Relaxed structures from a DFT study of Co on Y's site in YOF (R-3m)

They can include metastable forms and reference structures, such as a clean host or a free molecule. Learned potentials proposed many of the starting structures, and made any amorphous part.

A periodic cell (CoF22O22Y21, charge -3, net moment 1 μB), relaxed in HSE06:
66
Lattice="7.5924 -6.5752 0 -7.5924 -2.1917 6.2998 -1.8981 -7.6711 -6.2998" pbc="T T T"
F 0.093 -8.815 -5.665
Y 1.947 -9.88 -4.564
Y 3.83 -13.213 -4.51
Y -1.926 -9.817 -4.528
O -1.809 -7.63 -4.268
O 3.84 -10.982 -3.991
O 0.044 -10.932 -4.005
O 1.957 -7.704 -4.034
Co -2.754 -8.172 -2.431
O 0.238 -6.453 -2.354
O 0.01 -13.134 -2.287
O -1.852 -9.96 -2.315
O 1.941 -9.868 -2.328
O 5.698 -9.832 -2.312
O -3.86 -6.506 -2.274
Y -3.784 -10.878 -1.804
Y -5.624 -7.709 -1.776
Y 5.694 -7.665 -1.755
Y 3.832 -10.984 -1.729
Y 0.019 -10.917 -1.745
Y 1.885 -7.674 -1.74
Y -0.011 -4.419 -1.73
F -5.651 -12.07 -0.728
F -1.893 -12.036 -0.72
F 1.885 -12.024 -0.664
F -7.588 -8.771 -0.698
F 3.796 -8.783 -0.689
F -0.017 -2.158 -0.688
F 0.184 -8.849 -0.617
F 1.972 -5.43 -0.631
F -1.877 -5.279 -0.604
F -4.003 -8.896 -0.511
F -1.872 -14.16 0.638
F 5.64 -7.686 0.615
F -3.756 -11.041 0.707
F -0.033 -10.982 0.706
F -5.731 -7.605 0.729
F 1.932 -7.632 0.699
F -3.86 -4.383 0.72
F 0.067 -4.354 0.704
F 3.843 -4.353 0.693
F -1.907 -7.671 0.847
Y -1.903 -12.059 1.736
Y -3.772 -8.749 1.747
Y -0.016 -8.736 1.694
Y -1.898 -5.513 1.706
Y -7.546 -8.746 1.783
Y 3.834 -8.735 1.767
Y -5.719 -5.457 1.752
Y 1.908 -5.436 1.758
O -1.92 -3.364 2.235
O -1.899 -9.866 2.297
O 1.857 -9.85 2.281
O -3.827 -6.558 2.317
O 0.034 -6.555 2.289
O -7.614 -6.528 2.302
O 3.738 -6.545 2.266
O -3.778 -8.752 4.02
O -0.018 -8.742 3.993
O -5.699 -5.464 4.017
O -1.881 -5.499 3.984
O -3.886 -2.243 3.986
Y -3.781 -6.553 4.562
Y 0.019 -6.541 4.556
Y -5.73 -3.282 4.556
F -1.883 -7.661 5.617

A periodic cell (CoF22O22Y21, charge -4, net moment 2 μB), relaxed in HSE06:
66
Lattice="7.5924 -6.5752 0 -7.5924 -2.1917 6.2998 -1.8981 -7.6711 -6.2998" pbc="T T T"
F 0.092 -8.8 -5.654
Y 1.945 -9.88 -4.557
Y 3.823 -13.246 -4.47
Y -1.967 -9.802 -4.484
O -1.785 -7.616 -4.215
O 3.836 -10.953 -3.985
O 0.061 -10.933 -4
O 1.961 -7.703 -4.021
Co -2.872 -8.238 -2.481
O -0.01 -13.133 -2.278
O -1.805 -10.011 -2.277
O 1.945 -9.855 -2.313
O 5.709 -9.828 -2.305
O 0.257 -6.44 -2.341
O -3.877 -6.433 -2.24
Y -3.787 -10.833 -1.818
Y -5.585 -7.732 -1.795
Y 5.696 -7.662 -1.755
Y 3.832 -10.957 -1.711
Y 0.035 -10.934 -1.735
Y 1.888 -7.673 -1.72
Y -0.007 -4.415 -1.722
F -5.656 -12.081 -0.709
F -1.899 -12.065 -0.676
F -7.611 -8.763 -0.676
F 3.807 -8.764 -0.675
F -0.017 -2.167 -0.681
F 1.867 -12.014 -0.63
F 0.188 -8.844 -0.606
F 1.985 -5.436 -0.625
F -1.865 -5.279 -0.598
F -3.967 -8.867 -0.501
F 5.662 -7.674 0.576
F -1.88 -14.177 0.664
F -3.762 -11.014 0.71
F -0.04 -10.974 0.718
F -5.72 -7.617 0.739
F 1.925 -7.634 0.706
F -3.86 -4.39 0.722
F 0.078 -4.362 0.693
F 3.848 -4.342 0.688
F -1.904 -7.689 0.848
Y -1.91 -12.063 1.737
Y 0.003 -8.742 1.701
Y -1.901 -5.539 1.711
Y -3.774 -8.754 1.755
Y -7.542 -8.748 1.792
Y 3.93 -8.679 1.834
Y -5.713 -5.447 1.757
Y 1.887 -5.422 1.766
O -1.905 -3.434 2.218
O -1.899 -9.868 2.302
O 1.85 -9.86 2.298
O -3.831 -6.565 2.324
O 0.029 -6.566 2.297
O -7.614 -6.524 2.304
O 3.69 -6.496 2.25
O -3.774 -8.753 4.026
O -0.025 -8.742 4.002
O -5.695 -5.476 4.028
O -1.884 -5.517 3.992
O -3.939 -2.273 4.036
Y -3.77 -6.551 4.577
Y 0.016 -6.537 4.572
Y -5.749 -3.293 4.571
F -1.885 -7.662 5.621

A periodic cell (CoF22O22Y21, charge +4), relaxed in HSE06 with forces of up to 0.25 eV/Å left:
66
Lattice="7.5924 -6.5752 0 -7.5924 -2.1917 6.2998 -1.8981 -7.6711 -6.2998" pbc="T T T"
F -0.196 -8.689 -5.443
Y 3.602 -13.047 -4.837
Y -1.936 -9.896 -4.637
Y 1.833 -9.837 -4.474
O 1.998 -14.152 -3.871
O 3.747 -11.096 -3.888
O -0.069 -10.945 -3.886
O 1.809 -7.601 -3.949
O -2.172 -7.458 -3.869
O -2.591 -7.262 -2.551
O 5.697 -9.72 -2.386
O -0.049 -13.223 -2.265
O 1.946 -9.831 -2.239
O -1.52 -9.478 -2.229
O -0.161 -7.026 -2.185
Y 0.174 -11.082 -1.674
Y 3.894 -10.787 -1.679
Y -5.826 -7.827 -1.667
Y 2.028 -7.699 -1.665
Y -0.056 -4.259 -1.677
Y -3.994 -11.009 -1.623
Co -1.345 -7.99 -1.545
F 2.265 -12.259 -1.069
F -1.948 -11.812 -0.873
F 1.701 -5.547 -0.858
F 3.86 -8.731 -0.664
F -1.898 -5.181 -0.655
F -0.017 -2.189 -0.683
F -5.816 -11.977 -0.595
F -4.032 -8.915 -0.643
F -7.613 -8.82 -0.639
F 0.102 -8.849 -0.522
F -1.959 -7.614 0.069
F -1.94 -14.168 0.599
F 0.104 -11.264 0.62
F 3.616 -4.379 0.631
F -5.814 -7.587 0.692
F 5.75 -7.606 0.67
F 0.038 -4.308 0.747
F -3.852 -11.085 0.814
F 2.003 -7.578 0.76
F -3.852 -4.311 0.758
Y -7.594 -8.711 1.65
Y -1.904 -12.051 1.727
Y -3.853 -8.788 1.698
Y -1.945 -5.382 1.743
Y 0.036 -8.731 1.781
Y 3.791 -8.735 1.781
Y -5.688 -5.492 1.793
Y 1.844 -5.47 1.795
O -1.875 -9.777 2.155
O -3.764 -6.616 2.216
O -0.108 -6.548 2.242
O 1.843 -9.858 2.288
O -7.641 -6.706 2.447
O -1.83 -3.194 2.43
O -3.796 -8.776 3.97
O -0.023 -8.701 4.02
O -5.716 -5.462 3.986
O -2.019 -5.446 4.017
O -3.905 -2.244 3.97
Y -1.893 -9.779 4.482
Y -3.869 -6.591 4.494
Y -0.099 -6.518 4.518
Y -5.767 -3.291 4.539
F -1.988 -7.615 5.555

A periodic cell (CoF22O22Y21, charge +4, net moment 2 μB), relaxed in HSE06 with forces of up to 0.19 eV/Å left:
66
Lattice="7.5924 -6.5752 0 -7.5924 -2.1917 6.2998 -1.8981 -7.6711 -6.2998" pbc="T T T"
F -0.262 -8.648 -5.359
Y 3.531 -13.001 -4.905
Y 1.847 -9.816 -4.492
O 1.877 -7.595 -4.003
O 1.986 -14.153 -3.899
O 3.724 -11.082 -3.903
O -0.032 -10.988 -3.933
O -2.339 -7.34 -3.661
O 5.698 -9.749 -2.38
O -2.648 -7.223 -2.421
O -0.045 -13.223 -2.261
O -1.576 -9.471 -2.276
O 1.931 -9.802 -2.248
O -0.188 -7.007 -2.221
Y 0.143 -11.063 -1.718
Y -3.972 -11 -1.653
Y 3.871 -10.758 -1.676
Y -5.831 -7.815 -1.681
Y 2.018 -7.669 -1.716
Y -0.068 -4.3 -1.695
Co -1.33 -8.011 -1.446
F 2.27 -12.252 -1.114
F -1.942 -11.874 -0.861
F 1.721 -5.545 -0.869
F -3.963 -8.859 -0.688
F 3.892 -8.695 -0.657
F -1.94 -5.256 -0.702
F -0.017 -2.219 -0.672
F -5.837 -11.936 -0.584
F -7.592 -8.83 -0.637
F 0.069 -8.856 -0.544
F -1.893 -7.618 0.406
F 0.11 -11.251 0.59
F 3.606 -4.368 0.577
F -1.95 -14.268 0.658
F -5.798 -7.57 0.663
F 1.985 -7.595 0.733
F 5.849 -7.545 0.748
F 0.017 -4.368 0.722
F -3.862 -4.308 0.727
F -3.818 -11.081 0.769
Y -1.897 -12.064 1.725
Y -3.774 -8.767 1.668
Y -7.505 -8.707 1.651
Y -1.956 -5.446 1.72
Y -0.011 -2.32 1.665
Y 0.019 -8.716 1.781
Y 3.797 -8.749 1.775
Y -5.696 -5.473 1.788
Y 1.848 -5.495 1.79
O -1.851 -9.829 2.183
O -3.8 -6.599 2.224
O 1.846 -9.844 2.285
O -0.081 -6.542 2.282
O -7.63 -6.697 2.42
O -1.839 -3.227 2.396
O -3.777 -8.771 3.947
O -0.019 -8.708 4.02
O -5.739 -5.456 3.982
O -2.021 -5.446 4.014
O -3.889 -2.236 3.965
Y -1.881 -9.795 4.478
Y -3.883 -6.58 4.467
Y -0.095 -6.518 4.525
Y -5.766 -3.294 4.527
F -1.994 -7.62 5.516

A periodic cell (CoF22O22Y21, charge +4, net moment 2 μB), relaxed in HSE06 with forces of up to 0.10 eV/Å left:
66
Lattice="7.5924 -6.5752 0 -7.5924 -2.1917 6.2998 -1.8981 -7.6711 -6.2998" pbc="T T T"
F -0.046 -8.776 -5.567
Y 3.694 -13.098 -4.803
Y 1.868 -9.846 -4.493
O -1.942 -7.58 -4.108
O 3.784 -11.151 -3.885
O 1.843 -7.633 -3.938
O 2.068 -14.149 -3.834
O -0.068 -10.919 -3.841
Co -1.87 -7.663 -2.382
O 1.986 -9.875 -2.298
O 5.679 -9.774 -2.346
O -1.828 -9.293 -2.327
O -0.417 -6.914 -2.29
O 0.028 -13.209 -2.201
O -3.242 -6.903 -2.057
Y 5.703 -7.613 -1.79
Y -4.017 -11.002 -1.69
Y 3.879 -10.845 -1.666
Y 1.974 -7.769 -1.667
Y -0.065 -4.264 -1.695
Y 0.175 -11.015 -1.634
Y -5.734 -7.787 -1.645
F -2.004 -11.837 -1.092
F 1.649 -5.604 -0.987
F 2.144 -12.164 -0.898
F 3.812 -8.775 -0.67
F -0.04 -2.176 -0.697
F -5.731 -12.06 -0.645
F -4.041 -9.013 -0.581
F -7.54 -8.791 -0.643
F -1.86 -5.194 -0.631
F 0.286 -8.962 -0.525
F -1.899 -14.135 0.573
F 0.002 -11.312 0.637
F 5.703 -7.642 0.669
F 3.629 -4.423 0.677
F 0.142 -4.343 0.701
F -3.795 -11.134 0.815
F -5.629 -7.558 0.776
F -1.939 -7.617 0.764
F 2.068 -7.499 0.762
F -3.823 -4.349 0.774
Y -7.472 -8.722 1.603
Y -1.834 -5.454 1.612
Y 0.016 -2.264 1.611
Y -3.712 -8.808 1.724
Y -0.039 -8.677 1.707
Y -1.898 -12.096 1.776
Y 3.798 -8.746 1.757
Y -5.717 -5.418 1.804
Y 1.917 -5.47 1.896
O -1.848 -9.876 2.243
O 1.82 -9.83 2.255
O 0.007 -6.496 2.312
O -7.601 -6.717 2.431
O -3.71 -6.492 2.404
O -1.79 -3.238 2.394
O -2.151 -5.575 3.88
O -3.796 -8.796 3.997
O -0.022 -8.69 4.021
O -5.745 -5.433 4.009
O -3.895 -2.227 3.952
Y -0.037 -6.547 4.52
Y -5.769 -3.263 4.523
Y -3.977 -6.651 4.64
F -1.97 -7.591 5.592

A periodic cell (CoF22O22Y21, charge +2, net moment 2 μB), relaxed in HSE06:
66
Lattice="7.5924 -6.5752 0 -7.5924 -2.1917 6.2998 -1.8981 -7.6711 -6.2998" pbc="T T T"
F -0.041 -8.783 -5.571
Y 3.677 -13.118 -4.706
Y -1.9 -9.923 -4.637
Y 1.888 -9.853 -4.52
O -1.911 -7.562 -4.138
O 1.877 -7.63 -3.977
O 1.959 -14.181 -3.928
O 3.786 -11.109 -3.914
O -0.058 -10.917 -3.867
O -1.898 -9.262 -2.359
Co -1.897 -7.52 -2.38
O 2.001 -9.863 -2.318
O 5.695 -9.809 -2.319
O -0.309 -6.968 -2.275
O -3.469 -6.898 -2.257
O 0.035 -13.181 -2.227
Y 5.702 -7.627 -1.774
Y -3.937 -10.979 -1.694
Y 0.165 -10.977 -1.657
Y 3.887 -10.912 -1.683
Y -5.69 -7.763 -1.699
Y 1.951 -7.745 -1.695
Y -0.038 -4.309 -1.664
F -1.913 -11.733 -0.996
F 2.097 -12.114 -0.862
F 1.716 -5.576 -0.9
F -5.729 -12.008 -0.669
F -7.558 -8.804 -0.667
F 3.809 -8.798 -0.675
F -0.035 -2.184 -0.684
F -1.865 -5.278 -0.619
F -4.063 -8.989 -0.541
F 0.293 -8.992 -0.513
F -1.872 -14.107 0.583
F 0.015 -11.301 0.668
F 5.701 -7.663 0.699
F -5.756 -7.569 0.683
F 2.009 -7.55 0.741
F 3.664 -4.376 0.67
F 0.104 -4.339 0.719
F -3.777 -11.143 0.795
F -1.909 -7.644 0.789
F -3.818 -4.362 0.77
Y -7.475 -8.736 1.608
Y -3.734 -8.762 1.725
Y 3.781 -8.765 1.747
Y -0.032 -8.695 1.723
Y -1.93 -5.511 1.745
Y -1.887 -12.086 1.782
Y -5.707 -5.482 1.805
Y 1.889 -5.465 1.842
O -1.854 -9.886 2.266
O 1.834 -9.849 2.265
O -3.838 -6.589 2.318
O 0.003 -6.518 2.314
O -1.823 -3.262 2.371
O -7.596 -6.733 2.455
O -3.872 -2.214 3.944
O -3.78 -8.796 4.017
O -0.027 -8.701 4.025
O -1.97 -5.491 4.029
O -5.731 -5.439 4.029
Y -3.852 -6.592 4.535
Y -0.032 -6.517 4.54
Y -5.751 -3.265 4.519
F -1.943 -7.64 5.645

A periodic cell (CoF22O22Y21, charge +2, net moment 4 μB), relaxed in HSE06 with forces of up to 0.26 eV/Å left:
66
Lattice="7.5924 -6.5752 0 -7.5924 -2.1917 6.2998 -1.8981 -7.6711 -6.2998" pbc="T T T"
F -0.002 -8.803 -5.596
Y 3.703 -13.126 -4.727
Y -1.897 -9.898 -4.664
Y 1.886 -9.852 -4.518
O -1.912 -7.564 -4.244
O 1.861 -7.626 -3.968
O 1.976 -14.17 -3.919
O 3.792 -11.126 -3.9
O -0.078 -10.896 -3.859
Co -1.899 -7.618 -2.404
O 1.994 -9.867 -2.318
O 5.694 -9.794 -2.316
O -0.334 -7.011 -2.273
O 0.038 -13.172 -2.229
O -1.904 -9.309 -2.225
O -3.445 -6.954 -2.239
Y 5.701 -7.614 -1.781
Y -3.917 -10.975 -1.691
Y 3.887 -10.896 -1.678
Y -5.696 -7.765 -1.693
Y 1.955 -7.746 -1.692
Y -0.043 -4.29 -1.661
Y 0.152 -10.976 -1.65
F -1.915 -11.777 -0.955
F 2.114 -12.118 -0.867
F 1.695 -5.581 -0.913
F -5.71 -12.017 -0.682
F -7.563 -8.802 -0.678
F 3.794 -8.8 -0.684
F -0.034 -2.168 -0.68
F -1.865 -5.273 -0.627
F -4.08 -8.994 -0.523
F 0.303 -8.989 -0.503
F -1.871 -14.078 0.569
F 0.02 -11.3 0.675
F 5.663 -7.676 0.67
F -5.77 -7.564 0.684
F 2.02 -7.538 0.747
F 3.657 -4.372 0.67
F 0.107 -4.321 0.713
F -3.784 -11.145 0.813
F -1.911 -7.637 0.809
F -3.808 -4.353 0.776
Y -7.501 -8.744 1.593
Y -3.742 -8.756 1.731
Y 3.785 -8.756 1.749
Y -0.032 -8.687 1.726
Y -1.926 -5.505 1.742
Y -1.889 -12.085 1.781
Y -5.709 -5.482 1.807
Y 1.895 -5.455 1.845
O -1.857 -9.881 2.262
O 1.838 -9.845 2.264
O -3.843 -6.582 2.318
O 0.01 -6.507 2.309
O -1.801 -3.237 2.375
O -7.604 -6.746 2.466
O -3.863 -2.213 3.944
O -3.783 -8.789 4.019
O -0.024 -8.697 4.02
O -1.966 -5.484 4.014
O -5.735 -5.433 4.03
Y -3.852 -6.581 4.532
Y -0.032 -6.509 4.537
Y -5.742 -3.26 4.515
F -1.943 -7.628 5.634

A periodic cell (CoF22O22Y21, charge +4), relaxed in DD-RSH-CAM with forces of up to 0.20 eV/Å left:
66
Lattice="7.5924 -6.5752 0 -7.5924 -2.1917 6.2998 -1.8981 -7.6711 -6.2998" pbc="T T T"
F -0.192 -8.689 -5.426
Y 3.615 -13.06 -4.821
Y -1.928 -9.897 -4.638
Y 1.842 -9.836 -4.47
O 1.82 -7.598 -3.954
O 1.995 -14.158 -3.875
O 3.753 -11.101 -3.885
O -0.053 -10.953 -3.888
O -2.145 -7.467 -3.889
O -2.567 -7.261 -2.573
O 5.694 -9.714 -2.378
O -0.057 -13.229 -2.267
O 1.951 -9.827 -2.236
O -1.521 -9.452 -2.227
O -0.172 -7.048 -2.191
Y 0.175 -11.085 -1.68
Y 3.893 -10.786 -1.676
Y -5.837 -7.829 -1.669
Y 2.028 -7.704 -1.664
Y -0.056 -4.244 -1.666
Y -4.005 -11.013 -1.61
Co -1.342 -7.985 -1.584
F 2.255 -12.259 -1.107
F -1.948 -11.801 -0.897
F 1.69 -5.553 -0.871
F 3.852 -8.734 -0.662
F -0.008 -2.182 -0.683
F -5.82 -11.959 -0.58
F -4.089 -8.94 -0.611
F -7.6 -8.832 -0.637
F -1.894 -5.153 -0.628
F 0.086 -8.829 -0.537
F -1.984 -7.639 -0.036
F -1.928 -14.153 0.591
F 0.109 -11.277 0.613
F 3.632 -4.394 0.628
F -5.831 -7.564 0.69
F 5.75 -7.615 0.669
F -3.839 -11.098 0.82
F 1.998 -7.582 0.759
F -3.861 -4.313 0.768
F 0.05 -4.296 0.754
Y -7.584 -8.709 1.641
Y -1.9 -12.051 1.739
Y -3.855 -8.795 1.709
Y 0.04 -8.73 1.784
Y 3.787 -8.736 1.783
Y -5.689 -5.494 1.807
Y 1.844 -5.471 1.794
Y -1.951 -5.364 1.757
O -1.869 -9.772 2.161
O -3.765 -6.621 2.226
O -0.119 -6.545 2.241
O 1.835 -9.858 2.292
O -1.825 -3.191 2.438
O -7.641 -6.711 2.464
O -3.794 -8.781 3.98
O -0.021 -8.696 4.018
O -5.712 -5.461 3.995
O -2.029 -5.443 4.027
O -3.908 -2.246 3.966
Y -1.889 -9.776 4.491
Y -3.869 -6.599 4.503
Y -0.106 -6.514 4.52
Y -5.763 -3.288 4.536
F -1.979 -7.616 5.567

A periodic cell (CoF22O22Y21, charge +4, net moment 4 μB), relaxed in DD-RSH-CAM with forces of up to 0.20 eV/Å left:
66
Lattice="7.5924 -6.5752 0 -7.5924 -2.1917 6.2998 -1.8981 -7.6711 -6.2998" pbc="T T T"
F -0.297 -8.648 -5.283
Y 3.525 -13.001 -4.872
Y 1.84 -9.823 -4.481
O 1.89 -7.617 -4.005
O 1.955 -14.178 -3.924
O -0.087 -10.977 -3.85
O 3.725 -11.048 -3.918
O -2.275 -7.178 -3.716
O -2.797 -6.981 -2.56
O 5.708 -9.786 -2.367
O -1.838 -9.374 -2.357
O -0.031 -13.271 -2.253
O 1.941 -9.808 -2.239
O -0.097 -6.761 -2.191
Y 5.715 -7.631 -1.813
Y 0.224 -11.155 -1.667
Y 3.874 -10.763 -1.682
Y -5.828 -7.865 -1.682
Y 2.004 -7.657 -1.718
Y -0.038 -4.374 -1.722
Y -3.967 -11.022 -1.647
Co -1.312 -7.755 -1.406
F 2.23 -12.26 -1.146
F -1.903 -11.835 -0.904
F 1.837 -5.524 -0.781
F -3.933 -8.844 -0.729
F -1.947 -5.296 -0.674
F 0.01 -2.244 -0.688
F -5.846 -11.916 -0.569
F -7.571 -8.874 -0.619
F 0.025 -8.933 -0.605
F 3.891 -8.707 -0.65
F -1.853 -7.639 0.414
F -1.95 -14.218 0.614
F 0.135 -11.254 0.596
F 3.615 -4.316 0.649
F -3.814 -11.064 0.745
F -5.771 -7.599 0.661
F 1.934 -7.635 0.728
F 0.03 -4.397 0.707
F -3.879 -4.337 0.715
F 5.871 -7.555 0.765
Y -0.036 -2.371 1.602
Y -1.896 -12.068 1.725
Y -3.777 -8.794 1.672
Y -7.491 -8.704 1.686
Y -1.956 -5.459 1.741
Y 3.778 -8.772 1.764
Y 0.027 -8.744 1.771
Y -5.686 -5.497 1.8
Y 1.837 -5.513 1.789
O -1.847 -9.846 2.195
O -3.784 -6.622 2.239
O 1.847 -9.87 2.296
O -0.081 -6.561 2.286
O -7.617 -6.66 2.379
O -1.866 -3.262 2.372
O -3.773 -8.798 3.94
O -0.023 -8.724 4.018
O -5.719 -5.49 3.985
O -2.019 -5.462 4.036
O -3.88 -2.261 3.955
Y -3.873 -6.617 4.483
Y -0.094 -6.543 4.534
Y -5.763 -3.311 4.526
F -2.013 -7.642 5.549

A periodic cell (CoF22O22Y21, charge +2), relaxed in DD-RSH-CAM:
66
Lattice="7.5924 -6.5752 0 -7.5924 -2.1917 6.2998 -1.8981 -7.6711 -6.2998" pbc="T T T"
F -0.018 -8.806 -5.597
Y 3.707 -13.119 -4.711
Y -1.896 -9.934 -4.673
Y 1.883 -9.853 -4.515
O -1.914 -7.62 -4.198
O 1.992 -14.174 -3.882
O 3.777 -11.092 -3.932
O 1.833 -7.625 -3.938
O -0.056 -10.913 -3.844
Co -1.902 -7.647 -2.491
O -1.901 -9.267 -2.354
O 1.998 -9.876 -2.31
O 5.689 -9.807 -2.343
O -0.472 -6.865 -2.331
O -3.32 -6.835 -2.311
O 0.035 -13.183 -2.212
Y 5.698 -7.634 -1.776
Y -3.935 -10.998 -1.68
Y 3.9 -10.913 -1.69
Y -5.697 -7.778 -1.674
Y 1.971 -7.758 -1.681
Y -0.057 -4.316 -1.679
Y 0.176 -10.99 -1.641
F -1.914 -11.749 -0.957
F 1.686 -5.605 -0.982
F 2.123 -12.143 -0.891
F -5.711 -12.03 -0.673
F -7.555 -8.805 -0.67
F 3.798 -8.811 -0.686
F -0.047 -2.193 -0.691
F -4.054 -8.971 -0.557
F -1.869 -5.172 -0.553
F 0.296 -8.954 -0.53
F -1.876 -14.11 0.586
F 0.035 -11.258 0.664
F 5.667 -7.68 0.679
F -5.756 -7.586 0.694
F 2.04 -7.529 0.749
F 3.648 -4.403 0.673
F 0.163 -4.338 0.709
F -3.802 -11.107 0.806
F -3.841 -4.354 0.793
F -1.916 -7.633 0.854
Y -7.514 -8.73 1.608
Y -3.752 -8.76 1.73
Y -0.03 -8.695 1.724
Y -1.893 -12.07 1.764
Y 3.788 -8.767 1.753
Y -5.71 -5.475 1.813
Y -1.933 -5.508 1.753
Y 1.904 -5.464 1.868
O -1.856 -9.88 2.262
O 1.835 -9.838 2.278
O -3.848 -6.588 2.332
O 0.012 -6.514 2.324
O -7.597 -6.7 2.429
O -1.812 -3.261 2.381
O -3.775 -8.8 4.014
O -0.032 -8.706 4.025
O -1.967 -5.499 4.032
O -5.737 -5.437 4.031
O -3.864 -2.225 3.954
Y -3.86 -6.592 4.543
Y -0.034 -6.527 4.545
Y -5.751 -3.27 4.525
F -1.943 -7.643 5.641

A periodic cell (CoF22O22Y21, charge +2, net moment 4 μB), relaxed in DD-RSH-CAM with forces of up to 0.15 eV/Å left:
66
Lattice="7.5924 -6.5752 0 -7.5924 -2.1917 6.2998 -1.8981 -7.6711 -6.2998" pbc="T T T"
F -0.038 -8.808 -5.639
Y 3.719 -13.119 -4.693
Y 1.867 -9.855 -4.516
O -1.91 -7.723 -4.126
O 3.768 -11.069 -3.969
O 1.822 -7.64 -3.957
O 2.001 -14.18 -3.899
O -0.134 -10.86 -3.825
O 5.688 -9.826 -2.371
O 1.98 -9.881 -2.318
Co -1.902 -7.514 -2.315
O -0.37 -6.714 -2.259
O 0.045 -13.177 -2.228
O -3.419 -6.687 -2.237
O -1.831 -9.387 -2.057
Y 5.686 -7.648 -1.802
Y -3.942 -11.034 -1.687
Y 3.884 -10.928 -1.711
Y -5.675 -7.759 -1.69
Y 1.954 -7.739 -1.696
Y -0.046 -4.369 -1.739
Y 0.16 -10.991 -1.626
F -1.931 -11.854 -0.895
F 1.767 -5.575 -0.945
F 2.077 -12.114 -0.815
F -5.725 -12.045 -0.691
F -7.554 -8.795 -0.677
F 3.792 -8.801 -0.693
F -0.051 -2.214 -0.74
F -3.957 -8.96 -0.622
F 0.328 -8.932 -0.515
F -1.869 -5.141 -0.533
F -1.896 -14.19 0.619
F 0.015 -11.213 0.669
F 5.688 -7.689 0.66
F -5.724 -7.637 0.677
F 0.19 -4.359 0.664
F 3.635 -4.373 0.71
F -3.83 -11.083 0.786
F -1.903 -7.634 0.796
F 2.038 -7.523 0.767
F -3.829 -4.342 0.809
Y -0.019 -2.301 1.497
Y -7.524 -8.744 1.612
Y -1.905 -12.072 1.738
Y -3.758 -8.763 1.71
Y 3.787 -8.761 1.748
Y -0.028 -8.699 1.727
Y -1.941 -5.52 1.747
Y -5.705 -5.476 1.78
Y 1.9 -5.464 1.858
O -1.868 -9.876 2.245
O 1.84 -9.832 2.27
O -3.844 -6.598 2.31
O 0.009 -6.515 2.325
O -7.595 -6.688 2.357
O -1.781 -3.252 2.379
O -3.784 -8.813 3.981
O -0.038 -8.71 4.024
O -1.969 -5.51 4.021
O -5.735 -5.447 3.997
O -3.851 -2.224 3.955
Y -3.867 -6.608 4.527
Y -0.033 -6.535 4.549
Y -5.744 -3.273 4.506
F -1.976 -7.651 5.649

A periodic cell (CoF22O22Y21, charge +1, net moment 5 μB), relaxed in DD-RSH-CAM with forces of up to 0.18 eV/Å left:
66
Lattice="7.5924 -6.5752 0 -7.5924 -2.1917 6.2998 -1.8981 -7.6711 -6.2998" pbc="T T T"
F 0.01 -8.814 -5.613
Y 3.73 -13.128 -4.675
Y -1.893 -9.925 -4.65
Y 1.893 -9.854 -4.537
O -1.905 -7.638 -4.254
O 3.776 -11.069 -3.952
O 1.856 -7.625 -3.966
O 1.969 -14.179 -3.923
O -0.042 -10.928 -3.901
Co -1.894 -7.665 -2.405
O 1.957 -9.865 -2.329
O 5.685 -9.838 -2.337
O -1.892 -9.436 -2.321
O -3.443 -6.786 -2.283
O -0.339 -6.803 -2.297
O 0.033 -13.16 -2.237
Y 5.688 -7.658 -1.758
Y 3.869 -10.957 -1.71
Y -3.865 -10.945 -1.716
Y 0.09 -10.935 -1.683
Y -5.655 -7.728 -1.699
Y 1.909 -7.729 -1.706
Y -0.06 -4.385 -1.695
F -1.918 -11.839 -0.877
F 1.754 -5.565 -0.868
F 2.055 -12.093 -0.835
F -5.681 -12.017 -0.699
F -7.55 -8.794 -0.671
F 3.775 -8.818 -0.7
F -0.043 -2.209 -0.683
F -1.89 -5.199 -0.552
F -4.045 -8.952 -0.544
F 0.276 -8.937 -0.522
F -1.873 -14.123 0.604
F 0.016 -11.191 0.683
F 5.645 -7.691 0.671
F -5.753 -7.582 0.699
F 0.116 -4.356 0.723
F 3.69 -4.384 0.674
F -3.79 -11.081 0.803
F -1.909 -7.646 0.849
F 2.011 -7.563 0.755
F -3.847 -4.36 0.791
Y -7.524 -8.734 1.635
Y -3.756 -8.758 1.741
Y 3.783 -8.768 1.741
Y -0.027 -8.714 1.74
Y -1.894 -12.068 1.759
Y -5.713 -5.473 1.799
Y -1.923 -5.507 1.753
Y 1.905 -5.468 1.831
O -1.867 -9.88 2.285
O 1.844 -9.844 2.295
O -3.838 -6.581 2.332
O 0.018 -6.534 2.325
O -1.832 -3.271 2.348
O -7.595 -6.675 2.401
O -3.837 -2.201 3.949
O -3.786 -8.791 4.02
O -0.027 -8.725 4.036
O -5.733 -5.455 4.03
O -1.938 -5.486 4.022
Y -5.728 -3.276 4.539
Y -3.838 -6.577 4.55
Y -0.014 -6.532 4.552
F -1.932 -7.646 5.648
